| Formula | Symmetry | Theory | Result | expt. |
|---|---|---|---|---|
| NaMg4VO7 | P6_3mc | PBE+U | lattice constant a 6.163 Å; lattice constant c 9.627 Å | - |
| calcite (CaCO3) | - | r²SCAN | volume 12.3 Å³ per atom | volume = 12.25 Å³/atom (295 K, diffraction) |